orthorhombic Fe2PtNi (Pmmm), +3% biaxial strain in the (001) plane; DFT-LDA; net magnetization: 1.59 μB/atom
Pd3Fe (Pm-3m), on the lattice of Ni3Fe; DFT-LDA; net magnetization: 0.90 μB/atom [observed: unstrained Pd3Fe (Cu3Au type, Pm-3m): saturation moment per atom 1 μB (approximate value)]
monoclinic Fe6PtO8 (C2/m); PBE+U; net magnetization: 0.00 μB/atom
CrNiSe2 (P-3m1), +1.6% uniaxial strain along [1-100]; DFT (PBE); net magnetization: 0.56 μB/atom
NiO (R-3m); r2SCAN meta-GGA; net magnetization: 0.00 μB/atom
monoclinic NaFeO2 (sodium ferrite) (C2/m), +2% biaxial strain in the (001) plane, other dimensions held; r2SCAN meta-GGA; net magnetization: 0.00 μB/atom [observed: unstrained NaFeO2 (R-3m): saturation moment per atom 1.25 μB (in a saturating field, pulsed-field magnetization to 25 T)]
IrMn (P4/mmm), +1.2% biaxial strain in the (001) plane; SCAN; net magnetization: 0.00 μB/atom
trigonal MgCuO2 (P3m1), P3m1 order with 25% unlike pairs; r2SCAN meta-GGA; net magnetization: 0.24 μB/atom
tetragonal Sr2ZrRuO6 (I4/m), -1.5% biaxial strain in the (001) plane; DFT (PBEsol); net magnetization: 0.20 μB/atom
YMnAl (P4/nmm); DFT (PBEsol); net magnetization: 0.79 μB/atom
Cr2CN (R-3m), spins alternating (11-20) planes; DFT (PBE); net magnetization: 0.01 μB/atom
hexagonal Li8CoO6 (P63cm), +2% uniaxial strain along [0001]; DFT (PBEsol); net magnetization: 0.33 μB/atom
trigonal Re4SeTe7 (P3m1), on the lattice of W4SeTe7; DFT (PBEsol); net magnetization: 0.02 μB/atom
rhombohedral CoV2RuO6 (R3), +2% biaxial strain in the (0001) plane; rSCAN (remark: doubtful: the run may have ended in a false, metastable or unconverged electronic or spin state); net magnetization: 0.43 μB/atom
orthorhombic Fe6Co5Ni (Cmmm), +0.5% biaxial strain in the (001) plane; DFT (PBEsol); net magnetization: 2.14 μB/atom
NbMnIrNi (Pmm2), +1% uniaxial strain along [100], other dimensions held; DFT (PBEsol); net magnetization: 0.00 μB/atom
tetragonal MnO2 (manganese(IV) oxide) (P42nm), at 12 GPa; DFT (PBE); net magnetization: 0.00 μB/atom
Cs2AuMnCl6 (P-3m1); HSEsol; net magnetization: 0.40 μB/atom
rhombohedral CrF3 (chromic fluoride) (R-3c), spins alternating (10-10) planes; rSCAN; net magnetization: 0.00 μB/atom
orthorhombic SrMnTiSe4 (Imma), +1.5% biaxial strain in the (001) plane; DFT (PBEsol); net magnetization: 0.71 μB/atom
trigonal CoPdCu (P3m1); DFT (PBE); net magnetization: 0.66 μB/atom
monoclinic AgMnCu2F7 (C2/m); PBE+U; net magnetization: 0.57 μB/atom
cubic NiFe (Pm-3m); DFT (PBEsol); net magnetization: 1.71 μB/atom [observed: Fe0.5Ni0.5 (alloy, Fm-3m): saturation moment per atom 1.69 μB (experimental value quoted from Swartzendruber et al.)]
hexagonal Cr6CoCu (P-6m2), on the lattice of V6CoCu; WC; net magnetization: 0.28 μB/atom